optB88-vdW gives the (100) surface of NbWGe$_{2}$Si$_{2}$ (space group C2/m) (slab thickness = 4.1 Å) a workfunction of 4.60 eV.

r2SCAN meta-GGA predicts that the (10-10) surface of TaFeB (space group P-62m) (5.1 Å film) (remark: doubtful) has a workfunction of 3.80 eV.

r2SCAN meta-GGA gives the (100) surface of CeTiGe (space group P4/nmm) (4.0 Å film) (remark: doubtful: the cell isn't fully relaxed) a workfunction of 2.81 eV.

mBEEF gives the (100) surface of Ba$_{3}$SiCl$_{2}$ (space group Immm) (slab thickness = 11.7 Å) a workfunction of 2.35 eV.

r2SCAN meta-GGA gives the (001) surface of VSn (space group I4/mmm) (slab thickness = 14.8 Å) a workfunction of 4.46 eV.

SCAN+rVV10 gives the (001) surface of LaAu (space group Pnma) (slab thickness = 11.8 Å) a workfunction of 2.83 eV.

r2SCAN meta-GGA gives the (010) surface of TiSi (space group Cmmm) (slab thickness = 10.3 Å) a workfunction of 3.61 eV.

mBEEF predicts that the (11$\bar{2}$0) surface of ordered Hf$_{0.5}$Ti$_{0.5}$N (space group P6$_{3}$/mmc) (slab thickness = 7.7 Å) has a workfunction of 3.56 eV.

r2SCAN meta-GGA predicts that the (11$\bar{2}$0) surface of PdNi$_{5}$ (space group P$\bar{6}$m2) (slab thickness = 5.1 Å) has a workfunction of 4.34 eV.

HSE06 hybrid DFT gives the (100) surface of ZrTa$_{2}$WC$_{4}$ (space group I$\bar{4}$m2) (slab thickness = 4.5 Å) a workfunction of 2.96 eV.

HLE16 gives the (001) surface of ZrGe$_{3}$ (space group Cmcm) (slab thickness = 11.5 Å) (remark: doubtful) a workfunction of 4.99 eV.

HSEsol+SOC predicts that the (110) surface of WRuGe$_{2}$ (space group Fm$\bar{3}$m) (slab thickness = 6.5 Å) has a workfunction of 4.63 eV.

DFT (PBEsol) gives the (001) surface of NaCl-type NpAs (slab thickness = 5.7 Å) a workfunction of 4.24 eV.

HSE12s gives a (10$\bar{1}$0) slab of Mg$_{3}$Y$_{3}$Ir$_{2}$Au (thickness t ≈ 13 Å (ordered-cell indices), Sc substitution at the outermost Y sites) a workfunction of 3.22 eV.

DFT-LDA gives the (110) surface of CaMgAuIn (space group C2/m) (slab thickness = 12.4 Å) a workfunction of 4.06 eV.

r2SCAN+D3(BJ) predicts that the (010) surface of V$_{3}$Cu (space group Cmmm) (slab thickness = 7.8 Å) has a workfunction of 4.55 eV.

HSEsol+SOC predicts that a (100) film of SnTe5 (about 11 Å thick) has a workfunction of 5.19 eV.

DFT (PBEsol) gives the (110) surface of Ta2AuAl (space group P4mm) (6.0 Å film) a workfunction of 4.62 eV.

MS1 gives a (010) slab of CrIrNi (thickness t ≈ 8 Å (ordered-cell indices), V substitution at the outermost Cr sites) a workfunction of 5.12 eV.

DFT (PBEsol) predicts that the (101) surface of Ti2TaCo3 (space group P4/mmm) (11.0 Å film) has a workfunction of 3.84 eV.

WC gives the (001) surface of RhPt8Al2 (space group C2/m) (11.8 Å film) a workfunction of 4.82 eV.

Measurements on the (110) surface of Fe (Im-3m) find a work function of 5.12 eV ((110) face). DFT-LDA predicts that the (110) surface of bcc Fe (slab thickness = 11.8 Å) has a workfunction of 5.26 eV.

DFT (PBEsol) gives the (110) surface of Sc$_{5}$Co$_{4}$Sn (space group P4/mmm) (slab thickness = 8.7 Å) a workfunction of 3.86 eV.

r2SCAN+SOC predicts that the (100) surface of YPt$_{2}$Cu$_{2}$ (space group I4/mmm) (slab thickness = 5.6 Å) has a workfunction of 3.82 eV.